crystal	space group	case	method	remark	result	experimental value
luzonite Cu3AsS4	-	Sn at the Cu position (site 1 of 2), substituted fraction x = 1/12	PET-OMat-S (machine-learned potential)	-	energy of substitution 0.75 eV	-
hexagonal MoWGe2	P-6m2	-	r2SCAN+SOC	doubtful: it includes the strain energy of another functional's geometry	formation energy from the elements 0.12 eV atom⁻¹	-
tetragonal Al5Fe2Ti	I4/mmm	Cd at the Al position (13-fold site), substituted fraction x = 1/20	r²SCAN	-	lattice parameter a 3.861 Å; c 15.35 Å; mean distance between the dopant and its 13 nearest neighbours 2.832 Å; relative change in volume per atom 1.401 %	-
tetragonal Ce2MgSi2	P4/mbm	-	GGA-PBEsol	-	DOS near EF (about ±0.4 eV) 3.265 states/eV per atom; highest spin moment of any atom 0.499 μB	ordered moment = 1.4 μB (for Ce, at 2 K, by neutron diffraction, on a single crystal)
CsRbCd2Sb2	P4mm	In substituting for Cd, 1 in 8	vdW-DF2	doubtful: it includes the strain energy of another functional's geometry	energy of substitution -0.01 eV	-
cubic OsGe	P213	-	GW (G0W0 from PBEsol)	-	absorption edge at α = 10 μm⁻¹ 1.186 eV; R at 589 nm 48.56 %; n(589 nm) 4.847; Im(ñ) at 589 nm 1.871; n(193 nm) 3.230; Im(ñ) at 193 nm 2.714	-
rhombohedral IrCaO3(0001)	R-3	9.7 Å slab	PBEsol+SOC	-	DOS near EF (about ±0.2 eV) 0.812 states/eV per atom; highest spin moment of any atom 0.059 μB; maximum absolute site-resolved orbital moment m_orb 0.023 μB	-
FeZrF6	Fm-3m	neutral Zr vacancy, 32-atom cell, from the pure elements	DFT-LDA	doubtful: it includes the strain energy of another functional's geometry	energy of formation 11.75 eV	-
rhombohedral GeBi2Te4	R-3m	Ag at the Ge position, substituted fraction x = 1/4	rVV10	-	computed largest energy gap near the Fermi level 0.598 eV; computed gap between the highest occupied and lowest unoccupied levels 0.000 eV	undoped GeBi2Te4 (trigonal, R-3m): band gap = 0.19 eV
tetragonal In2ZnS4	P-42m	-	HSE	-	formation energy from the elements -0.75 eV atom⁻¹	-
tetragonal Fe3Ti2Zr(1 1 0)	P4/mmm	6.3 Å slab	GGA-PBEsol	-	γ_surf 2.50 J/m^2	-
ZrTaN3	Pnma	(100) surface, 5.7 Å film	r2SCAN+D3(BJ)-ATM	-	γ_surf 1.42 J/m^2	-
monoclinic TiZrSr2O6	C2/m	neutral Ti-on-Sr antisite, 30-site supercell	r²SCAN	-	net spin magnetisation per cell 2 μB; highest spin moment of any atom 0.793 μB	-
ScTi3	Pmmn	(001) surface, 5.2 Å film	GAM	-	DOS near EF (about ±0.2 eV) 2.222 states/eV per atom	-
hexagonal Zn5Sr	P6/mmm	Zr at the Sr position, substituted fraction x = 1/6	HSEsol	-	DOS near EF (about ±0.4 eV) 0.324 states/eV per atom	-
Zr4ZnIn	C2/m	(100) surface, 14.6 Å film	r²SCAN	-	DOS near EF (about ±0.2 eV) 1.024 states/eV per atom	-
tetragonal ZnNbSc2	P4/mmm	neutral Sc-on-Zn antisite, 32-site supercell	r²SCAN	-	DOS near EF (about ±0.4 eV) 0.952 states/eV per atom	-
orthorhombic AuZnRbTe2	Cmme	-	mBJ	-	computed band-gap energy 2.18 eV	-
Y2GeCl2	R-3m	-	r2SCAN+D3(BJ)	-	volume per atom 26.3 Å^3/atom	-
tetragonal ZnRh2LaSi	P4/nmm	neutral Si vacancy, relative to the pure elements, supercell of 30 atoms	PET-OMat-S (machine-learned potential)	-	energy of formation 3.19 eV	-
orthorhombic VMgO3	Cmcm	-	v2-sregTM	-	highest spin moment of any atom 0.974 μB	-
orthorhombic GaCuAu4(0 1 0)	Cmmm	10.9 Å slab	GGA-PBEsol	-	work function Φ 5.03 eV	-
wurtzite ZnSe	P63mc	Ca at the Zn position, substituted fraction x = 1/24	PET-OMat-S (machine-learned potential)	-	energy of substitution -1.66 eV	-
monoclinic ZnMgBa2Ge2	C2/m	-	HSE	-	DOS near EF (about ±0.4 eV) 0.153 states/eV per atom	-